## Fe2Co3Si [P-3m1, No. 164]
r²SCAN results
electronic density of states near the Fermi level (within about 0.2 eV): 0.268 states/eV per atom
DOS spin polarization near E_F: 9.42 %
highest spin magnetic moment among all atomic sites: 3.136 Bohr magnetons

## Cd2HfSnO6 [R3, No. 146], (0001) in-plane biaxial strain of +1.5%
r²SCAN results
remark: without LO-TO splitting
highest phonon wavenumber at q = 0 (without LO–TO splitting): 731 cm^-1

## Ti3Al [I4/mmm]
r²SCAN results
atomic volume: 16.6 Å^3/atom
experimental value: Ti3Al (P63/mmc): volume 16.72 Å³/atom (300 K, diffraction)

## ZnS [P3m1], +1.6% biaxial strain in the (0001) plane
SevenNet-l3i5 (machine-learned potential) results
atomic volume: 20.7 Å^3/atom
experimental value: unstrained ZnS (8-layer polytype, P63mc): volume 19.71 Å³/atom (diffraction)

## SnGeS4 [Cmmm, No. 65]
LDA results
lowest zone-center optical phonon frequency (negative if imaginary): -104.8 cm^-1

## half-Heusler LuNiSb [F-43m, No. 216], at 12 GPa
PBEsol+DMFT results
largest paramagnetic-state d-shell local moment at long times: 0.000 Bohr magnetons
maximum equal-time d-shell moment: 0.945 Bohr magnetons

## CuBS2 [I-42d, No. 122], (100) in-plane biaxial strain of +2.25%
r²SCAN+D3(BJ)-ATM results
static k value: 9.2

## B7N2P4As [R3m, No. 160]
r²SCAN results
ρ_calc: 3.459 g/cm3
mean distance to the closest neighbouring atom: 1.814 Å
cell parameter a: 3.088 Å
unit-cell parameter c: 52.75 Å
average distance from the B site to the atoms in its nearest-neighbour shell: 1.882 Å